{"formula": "hexagonal IrGe", "sg": "P6₃/mmc", "xc": "MS1", "cell volume per atom [Å^3/atom]": 15.9, "lab value": "IrGe (Pnma): volume = 15.37 Å³/atom (diffraction)"}
{"formula": "orthorhombic Na₂Pd₃O₄", "sg": "Immm", "case": "-2% strain applied along the [001] axis", "xc": "MACE-MPA-0 (machine-learned potential)", "cell volume per atom [Å^3/atom]": 12.4}
{"formula": "cubic BAs", "sg": "F4̄3m", "xc": "r2SCAN+D3(BJ)-ATM", "cell volume per atom [Å^3/atom]": 13.6, "lab value": "volume = 13.63 Å³/atom (diffraction)"}
{"formula": "orthorhombic Ti₈Pb₃Ge", "sg": "Imm2", "xc": "MACE-MPA-0 (machine-learned potential)", "cell volume per atom [Å^3/atom]": 18.3}